Simulation summary

Compound  Space group  System  Method  Remark  Result  measured
SiGe7  I-42m, #121  -  GGA-PBE  -  volume 23.5 Å³/atom  -
Ba3ZrNb2O9  P-3m1, #164  -  GGA-PBEsol  -  calculated band gap 0.00 eV  -
Ag2Ni3Sn2  Cm, #8  -  MACE-MPA-0 (machine-learned potential)  -  lowest optical phonon at the zone centre (negative if imaginary) 55.43 cm⁻¹  -
α-Sn  Fd-3m, #227  -  LAK  -  volume 38.2 Å³/atom  volume = 34.19 Å³/atom (diffraction)
Cd4Se3Te  R-3m, #166  -  PET-MAD-S 1.6 (machine-learned potential)  -  formation energy -0.59 eV/atom  -
Mn4SiGe3  R3, #146  -  PET-OMat-S (machine-learned potential)  -  elastic constant C44 82.65 GPa  -
GeGa3SbSe7  P3m1, #156  -  r²SCAN  -  calculated band gap 0.00 eV  -
MgZnSe2  R-3m  at 1.5 GPa  LDA  doubtful  lowest optical phonon at the zone centre (negative if imaginary) 53.33 cm⁻¹  -
NiAs-type TiAs  -  -  GGA-PBE  -  density of states within about 0.2 eV of the Fermi level 0.822 states/eV per atom; mean Fermi velocity 2.715 10⁵ m/s  -
Sn3Si5  Cmm2, #35  -  LDA  doubtful: it includes the strain energy of another functional's geometry  formation energy 0.14 eV/atom  -
Zr3Ti2O10  I4/mmm, #139  -  GGA-PBE  doubtful  electron effective mass 2.22 m_e  -
WO3  Pm-3m, #221  -1.5% uniaxial deformation along [111]  PET-MAD-S 1.6 (machine-learned potential)  -  energy relative to the unstrained cell 1.724 meV/atom; uniaxial stress, positive in tension -2.650 GPa  -
InF3  Pm-3m, #221  -  LDA  -  electron effective mass 0.41 m_e  -
Si4GeSn3  P2  +1% uniaxial strain along [010]  r²SCAN  -  longest distance from Ge to its first shell of neighbours 2.625 Å; mean transverse strain -0.280 %  -
SnGeO4  Cmmm, #65  +1% (001) biaxial strain  GGA-PBEsol  -  energy relative to the unstrained cell 1.932 meV/atom; mean in-plane stress, positive in tension 3.165 GPa  -
LiCuHBr  P3m1, #156  -  GGA-PBEsol  -  lowest optical phonon at the zone centre (negative if imaginary) -131.0 cm⁻¹; mean electronic relative permittivity 7.368  -
CrVO4-III  -  -1.5% axial strain along [001] at fixed cross-section  SCAN  doubtful  hole mass (harmonic mean over directions) 2.049 m_e  -
Hf3ZrO8  P1  +1.5% biaxial strain in the (001) plane, other dimensions held  MACE-MPA-0 (machine-learned potential)  -  energy relative to the unstrained cell 8.119 meV/atom; mean in-plane stress, positive in tension 7.444 GPa  -
W2S3Se  Cm, #8  -0.5% uniaxial deformation along [010]  MACE-MPA-0+D3(BJ) (machine-learned potential)  -  energy relative to the unstrained cell 0.328 meV/atom; uniaxial stress, positive in tension -1.160 GPa  -
TiCr3O6  R3  -  r²SCAN  -  density of states at the Fermi level 0.240 states/eV per atom; spin polarisation near the Fermi level -100 %; largest spin moment on one atom 2.815 μB  -
VAsBr  P3m1  +2% uniaxial strain along [1-100], other dimensions held  PBE+D3(BJ)  -  magnetic moment 0.28 μB/atom  -
Pb4S3Se  Cmmm, #65  +1.5% (001) biaxial strain  GGA-PBE  -  lowest optical phonon at the zone centre (negative if imaginary) -50.41 cm⁻¹  -
Nb4SSe7  P3m1, #156  (0001) biaxial strain, ε∥ = -3%, ε⊥ = 0  rev-vdW-DF2  -  density of states within about 0.4 eV of the Fermi level 0.674 states/eV per atom  -
Sc3SnB  Pm-3m, #221  at p = 6 GPa  r²SCAN  -  calculated band gap 0.00 eV  -
Ni6GaAl  P4/mmm, #123  at p = 4.5 GPa  GGA-PBEsol  -  spin polarisation near the Fermi level -37.69 %; largest spin moment on one atom 0.240 μB  -
In5Sc3N8  Cmm2, #35  -  GGA-PBEsol  -  calculated smallest direct gap 0.922 eV  -
InGaS2  P-6m2, #187  -  PBE+D3  -  calculated band gap 0.83 eV  -
Mn3GeO4  Cm, #8  -  rev-vdW-DF2  -  density of states within about 0.2 eV of the Fermi level 0.466 states/eV per atom; spin polarisation near the Fermi level -4.31 %; largest spin moment on one atom 4.187 μB  -
Hg2ClI  I4mm, #107  +2% uniaxial deformation along [110]  r²SCAN+D3(BJ)  -  lowest optical phonon at the zone centre (negative if imaginary) 31.91 cm⁻¹  -
Ga4AlP5  Imm2, #44  -1% (010) biaxial strain  GGA-PBE  -  volume 20.6 Å³/atom  -
Au3CuBi4  P2/m, #10  constrained to the Au3CuSn4 lattice  GGA-PBEsol  -  calculated band gap 0.00 eV  -
TiTa8AlC6  P-6m2, #187  +1.2% (0001) biaxial strain  GGA-PBEsol  -  density of states within about 0.4 eV of the Fermi level 0.467 states/eV per atom; spin polarisation near the Fermi level 2.55 %; largest spin moment on one atom 0.199 μB; energy relative to the unstrained cell 6.002 meV/atom; mean in-plane stress, positive in tension 6.071 GPa  -